Simulation summary

AlAs2Ga (P-4m2), lattice parameters set to AlGaP2 values by DFT (PBE) → lowest zone-center optical phonon frequency (negative if imaginary) 62.66 cm-1
cubic HfO2 by r2SCAN meta-GGA (remark: doubtful) → formation energy from the elements -3.85 eV/atom [experiment: HfO2 (phase not stated): formation enthalpy = -1113.7 kJ/mol]
GeSi4C5 (I-4m2), -2.4% uniaxial strain along [110] by DFT-LDA → average volume per atom 10.2 Å^3/atom
AgCs2F6Y (Fm-3m), ε_biax = +3% in the (110) plane by r2SCAN meta-GGA → lowest zone-center optical phonon frequency (negative if imaginary) 28.64 cm-1, average electronic part of the relative permittivity 2.366, orientationally averaged refractive index in the long-wavelength limit 1.538
C2HfTa (P4/mmm), at 20 gigapascals by PET-OMAD-S (machine-learned potential) → lowest zone-center optical phonon frequency (negative if imaginary) 163.8 cm-1
Cr3FeO6 (R3), -1% biaxial strain in the (0001) plane by DFT (PBEsol) → maximum atom-resolved spin moment 3.975 Bohr magnetons
Te (Pm-3m), ε_biax = -1.5% in the (110) plane by DFT (PBEsol) → density ρ 6.866 g/cm3, mean NN distance 3.104 Å, shortest Te–X distance (X in the first shell) 3.104 Å, longest center-to-vertex distance in the Te coordination polyhedron 3.154 Å, strain along the (110) plane normal 1.631 % [experiment: unstrained Te (rhombic): density = 6.24 g/cm³ (293 K)]
face-centered cubic Ru by DFT (PBEsol) → C44 275.9 GPa, Poisson's ratio (Voigt–Reuss–Hill average) 0.248, longitudinal wave speed cL in a polycrystal 7.043 km/s, speed of sound (shear waves, polycrystal) 4.074 km/s, ΘD (elastic) 567.3 K [experiment: Ru (A3, P63/mmc): Debye temperature = 580 K; Ru (P63/mmc): longitudinal speed of sound = 6.534 km/s (298 K), transverse speed of sound = 3.93 km/s (single crystal, 295 K); Ru (hcp, P63/mmc): Poisson's ratio = 0.25 (298 K, annealed)]